DFT (PBEsol) gives AlB3N4 [Amm2] a conduction-band effective mass of 0.62 mₑ.
DFT (PBEsol) predicts that Mg5MnS6 [C2/m] has a hole effective mass (harmonic mean over directions) of 0.615 mₑ and a highest spin moment of any atom of 4.174 μ_B.
DFT (PBEsol) predicts that Pd6NiBi [P4/mmm] (under uniaxial strain of +1% in the [001] direction) has a mean transverse normal strain of -0.433 %.
DFT-LDA predicts that C18H10S4 [P-1] (external pressure of 8 GPa) has a calculated band gap Eg of 0.4 eV.
DFT-LDA gives hexagonal niobium diboride a DOS within ~0.2 eV of EF of 0.329 states/eV per atom and an average Fermi velocity of 8.341 10⁵ m/s.
DFT-LDA predicts that orthorhombic silicon disulfide ((010) in-plane biaxial strain of -4.5%) has a calculated band gap Eg of 2.6 eV.
DFT (r2SCAN) predicts that CuPtCo2O4 [P2/m] has a calculated band gap Eg of 0.0 eV.
DFT (r2SCAN) gives MnNbCo4 [F-43m] a volume per atom of 12 Å³/atom.
DFT-LDA predicts that Hf3Ir2PdGaAl2 [Amm2] (remark: doubtful: it includes the strain energy of another functional's geometry) has a formation energy from the elements of -0.9 eV per atom.
DFT (r2SCAN) predicts that Co7Ga [I4/mmm] (remark: doubtful) has a wavenumber of the lowest-lying optical phonon at the Brillouin zone centre (negative if imaginary) of 149.2 cm^-1.
hybrid DFT (HSE06) gives MgZn2Se2Te [P3m1] a calculated band gap Eg of 1.4 eV.
hybrid DFT (HSE06) predicts that CaZrWO6 [P312] has a formation energy from the elements of -2.9 eV per atom.
DFT (PBEsol) gives C15 CaPt2 [Fd-3m] a wavenumber of the lowest-lying optical phonon at the Brillouin zone centre (negative if imaginary) of 71.17 cm^-1.
PET-OMat-S (machine-learned potential) gives VMoSi [Pnma] a Hill shear modulus of 88.36 GPa, an E_Hill of 230.5 GPa, a νH of 0.304, an aggregate compressional wave velocity VP of 6.827 km/s, a polycrystalline shear wave velocity of 3.619 km/s and a ΘD (elastic) of 495.5 K.
DFT (PBEsol) predicts that Hf3TiC2S2 [P-6m2] has a formation energy from the elements of -1.4 eV per atom.
hybrid DFT (HSE06) gives RbK2P [P4/mmm] (P4/mmm order with 67% unlike pairs) (remark: doubtful: it includes the strain energy of another functional's geometry) a configurational energy (Fm-3m ordering taken as zero) of 245.6 meV atom⁻¹.
DFT (PBEsol) gives Li3Dy [Fm-3m] (fixed Mg3Dy cell) a net spin moment of 1.2 μ_B/atom.
DFT-LDA predicts that PtCo2 [Fd-3m] (parallel spin configuration) has a net spin moment of 1.3 μ_B/atom.
HSEsol gives skippenite (Bi2Se2Te) [R-3m] (under uniaxial strain of +3.6% in the [0001] direction, other dimensions fixed) a photon energy at which the absorption coefficient reaches 10 μm⁻¹ of 1.833 eV, a reflectivity R(λ = 589 nm) of 54.41 %, an index of refraction at 589 nm of 6.076, an optical extinction coefficient at a wavelength of 589 nm of 1.800, an index of refraction at 193 nm of 0.933 and an optical extinction coefficient at a wavelength of 193 nm of 1.487.
DFT (r2SCAN) gives In4AgAl3 [P4/mmm] a calculated band gap Eg of 0.0 eV.
When WS2 (P63/mmc) is measured, the volume is 17.68 Å³/atom (diffraction). PET-OMat-S+D3(BJ) (machine-learned potential) predicts that 2H-WS2 [P63/mmc] has a volume per atom of 18 Å³/atom.
DFT (r2SCAN) gives Pb3SnSe2Te2 [P4/mmm] a lattice parameter along the a axis of 4.463 Å, a unit-cell edge length c of 12.71 Å, a crystal density of 7.565 g/cm3, an average nearest-neighbour interatomic distance of 3.143 Å, a shortest Te nearest-neighbour distance of 3.156 Å and a maximum first-shell Te–neighbour separation r_max of 3.189 Å.
hybrid DFT (HSE06) predicts that Cu4Hg2SiGeS4Se4 [P1] (at 8 GPa) has a maximum first-shell Ge–neighbour separation r_max of 2.321 Å and a relative volume change of -9.202 %.
rVV10 gives Hf2Nb3N4 [P-3m1] (fixed Hf2Zr3N4 cell) a calculated band gap Eg of 0.0 eV.
DFT (PBEsol) gives Cu6Fe2ZrS8 [P-4m2] (remark: not the ground state) a net spin moment of 0.3 μ_B/atom.
hybrid DFT (HSE06) predicts that NaNbWO6 [P-421m] ((001) in-plane biaxial strain of -1%) has a lattice parameter along the a axis of 4.691 Å, a unit-cell edge length c of 10.07 Å, a crystal density of 5.934 g/cm3, an average nearest-neighbour interatomic distance of 1.896 Å, a shortest Nb nearest-neighbour distance of 1.886 Å and a maximum first-shell Nb–neighbour separation r_max of 2.054 Å.
DFT-LDA predicts that beta-tin silicon has a DOS within ~0.4 eV of EF of 0.356 states/eV per atom and an energy difference ΔE with respect to the Pm-3m phase of -60.57 meV atom⁻¹.
DFT (r2SCAN) predicts that FeW3 [Fm-3m] has a net spin moment of 0.5 μ_B/atom.
r²SCAN+D3(BJ) gives C2H4N4 [Cc] a formation energy from the elements of 0.0 eV per atom.
PET-OMat-S (machine-learned potential) gives Ti6W5Al [Immm] (under uniaxial strain of -3% in the [100] direction) a strain energy per atom of 4.024 meV atom⁻¹ and a uniaxial stress σ (positive in tension) of -2.636 GPa.
hybrid DFT (HSE06) gives MgAl2Se4 [P-42m] (chemically ordered, P-42m) a volume per atom of 25 Å³/atom.
DFT (PBEsol) predicts that Mn7Ru [Im-3m] (remark: without LO-TO splitting) has a highest-frequency Γ mode without LO–TO splitting of 313 cm^-1.